Calculated properties

crystal, space group, system, theory, result, observed
TiTaSi4, Amm2, "neutral silicon vacancy (V(Si)) (site 3 of 4), 30 atoms/cell", DFT (PBEsol), D(E) averaged from about 0.4 eV below to about 0.4 eV above E_F 0.307 states/eV per atom, -
InGaNAs, Pmm2, "silicon at the arsenic position (Si(As)), -2% biaxial strain in the (100) plane (indexed on the ordered cell), 12.5% Si doping", DFT (PBE), D(E) averaged from about 0.4 eV below to about 0.4 eV above E_F 0.165 states/eV per atom, -
PtPdSi2, Pmn21, "Ge substituting for Si (site 1 of 2), 1 in 16", optB88-vdW, D(E) averaged from about 0.4 eV below to about 0.4 eV above E_F 0.264 states/eV per atom, -
LiFeP, P4/nmm, -, DFT (PBE), D(E) averaged from about 0.4 eV below to about 0.4 eV above E_F 0.490 states/eV per atom, -
murashkoite (FeP), -, -, DFT (PBEsol), D(E) averaged from about 0.4 eV below to about 0.4 eV above E_F 0.454 states/eV per atom; max. atomic spin moment m_s 0.558 μB, "ordered moment 0.4 μB (orthorhombic MnP-type, for Fe, neutron powder diffraction)"
LiMg14Zr, Amm2, "neutral magnesium vacancy (V(Mg)) (site 2 of 7), 32 atoms/cell", r2SCAN meta-GGA, D(E) averaged from about 0.4 eV below to about 0.4 eV above E_F 0.459 states/eV per atom, -
CdI2-type FeBr2, P-3m1, -, vdW-DF, D(E) averaged from about 0.4 eV below to about 0.4 eV above E_F 0.822 states/eV per atom; spin polarization around the Fermi energy -99.45 %; max. atomic spin moment m_s 3.480 μB, "ordered moment 4.2 μB (for Fe, 4.2 K)"
Ag3Pd, Pm-3m, -, DFT (PBE), D(E) averaged from about 0.4 eV below to about 0.4 eV above E_F 0.263 states/eV per atom, -
CoNiCu, P3m1, "neutral nickel-on-cobalt antisite defect (Ni(Co)), 27 atoms/cell", DFT (PBE), D(E) averaged from about 0.4 eV below to about 0.4 eV above E_F 1.078 states/eV per atom; spin polarization around the Fermi energy -65.61 %; net magnetic moment of the simulation cell (spin only) 19.06 μB; max. atomic spin moment m_s 1.769 μB, -
TaNb4N5, P-6m2, -, DFT (PBEsol), D(E) averaged from about 0.4 eV below to about 0.4 eV above E_F 0.148 states/eV per atom; shear modulus (VRH average) 232.4 GPa; Young's modulus E in the Hill approximation 568.7 GPa; elastic constant C11 614.4 GPa; elastic constant C12 223.5 GPa; elastic constant C13 150.2 GPa, -
In3NPAs, P3m1, "neutral phosphorus-on-nitrogen antisite defect (P(N)), 24 atoms/cell", DFT (PBE), D(E) averaged from about 0.4 eV below to about 0.4 eV above E_F 0.104 states/eV per atom, -
TiTaAg3Al3, Pmm2, "neutral tantalum-on-silver antisite defect (Ta(Ag)) (next to 4 Ag, 6 Al, 2 Ta and 2 Ti), 32 atoms/cell", DFT (PBEsol), D(E) averaged from about 0.4 eV below to about 0.4 eV above E_F 0.682 states/eV per atom, -
WMoCuAl5, P4/mmm, "neutral copper vacancy (V(Cu)), 32 atoms/cell", DFT (PBEsol), D(E) averaged from about 0.4 eV below to about 0.4 eV above E_F 0.191 states/eV per atom, -
Nb5Te2S2, C2/m, -, optB88-vdW, D(E) averaged from about 0.4 eV below to about 0.4 eV above E_F 0.568 states/eV per atom, -
RuPtNi4Si6, I-42m, -, r2SCAN meta-GGA, D(E) averaged from about 0.4 eV below to about 0.4 eV above E_F 0.464 states/eV per atom, -
WMoN2, Pmm2, "niobium at the tungsten position (Nb(W)), substituted fraction x = 1/8", DFT (PBE), D(E) averaged from about 0.4 eV below to about 0.4 eV above E_F 0.526 states/eV per atom, -